DFT results

1. PbHgO2 [R-3m, No. 166]: r2SCANh theoretical bandgap energy 2.06 eV
2. rock-salt TiC, under biaxial strain of +1.6% in the (001) plane, other dimensions fixed: PBE theoretical bandgap energy 0.00 eV
3. TiPdSi [F-43m, No. 216]: HSE03 theoretical bandgap energy 0.99 eV
4. AuAg2In [P3m1, No. 156]: PBE theoretical bandgap energy 0.00 eV
5. Y2AlN3 [P-3m1, No. 164]: HSE06 theoretical bandgap energy 1.44 eV
6. KNa2CuO2 [I4mm, No. 107], at 12 GPa: PBEsol theoretical bandgap energy 1.96 eV
7. akimotoite (MgSiO3) [R-3]: HSEsol theoretical bandgap energy 7.95 eV [experiment: MgSiO3 (enstatite, Pbca): band gap = 8.8 eV (300 K, normal-incidence specular reflectance)]
8. GeSi3 [P3m1], -0.8% biaxial strain in the (0001) plane: HSE06 theoretical bandgap energy 1.10 eV
9. CdTe, biaxial ε∥ = +0.5%, (001) plane: PBE+D3(BJ) theoretical bandgap energy 0.80 eV [experiment: unstrained CdTe (cubic, F-43m): band gap = 1.44 eV (direct)]
10. Sc2InGaN4 [Cmmm, No. 65]: r²SCAN theoretical bandgap energy 0.95 eV
11. YTlSe2 [R-3m, No. 166]: GW (G0W0@PBEsol) theoretical bandgap energy 1.77 eV
12. rock-salt LiCl [Fm-3m], at 2.5 GPa: GW (G0W0@PBE) theoretical bandgap energy 9.36 eV [experiment: LiCl (Fm-3m) at ambient pressure: optical gap = 8.6 eV (lowest absorption peak)]
13. B1 CaSe, at 1 GPa: MS2 theoretical bandgap energy 2.48 eV [experiment: CaSe (Fm-3m) at ambient pressure: band gap = 3.85 eV]
14. TlBiS2 [R-3m], at 4 GPa: HSE06 theoretical bandgap energy 0.26 eV [experiment: TlBiS2 (R-3m) at ambient pressure: band gap = 0.4 eV]
15. cubic Na2S, biaxial ε∥ = +1.5%, (110) plane: PBEsol theoretical bandgap energy 2.32 eV
16. B2AsN [P-4m2, No. 115]: HSE06+D3(BJ) theoretical bandgap energy 0.61 eV
17. AlN, at 4 GPa: HSE06 theoretical bandgap energy 5.74 eV [experiment: AlN (2H, P63mc) at ambient pressure: band gap = 6.2 eV (300 K)]
18. ZnSe [F-43m], on the lattice of ZnS: PBEsol theoretical bandgap energy 1.88 eV [experiment: unstrained ZnSe (wurtzite, P63mc): band gap = 2.8 eV (300 K, direct)]
19. perovskite KMgF3 [Pm-3m], at 6 GPa: HSE06@PBE theoretical bandgap energy 10.11 eV
20. cubic perovskite CsCdCl3, at 1 GPa: PBE0 theoretical bandgap energy 3.56 eV [experiment: CsCdCl3 (P63/mmc) at ambient pressure: optical gap = 4.75 eV (optical absorption)]
21. SrSe [Fm-3m, No. 225], at the lattice parameters of BaSe: B3PW91 theoretical bandgap energy 3.50 eV [experiment: unstrained SrSe (NaCl type, Fm-3m): band gap = 3.81 eV (single crystal, 2 K, indirect, X conduction band to Gamma valence band)]
22. zinc-blende ZnS [F-43m], +1% uniaxial strain along [111]: HSE06@PBE theoretical bandgap energy 3.35 eV [experiment: unstrained ZnS (β, F-43m): band gap = 3.54 eV (300 K)]
23. α-quartz SiO2, biaxial ε∥ = -1%, (0001) plane: HSE06@PBE theoretical bandgap energy 7.73 eV [experiment: unstrained SiO2 (quartz, P3121): band gap = 9.0 eV (approximate)]
24. cubic CdSe [F-43m, No. 216], at 2 GPa: HSE06 theoretical bandgap energy 1.32 eV [experiment: CdSe (zinc blende, F-43m) at ambient pressure: band gap = 1.71 eV]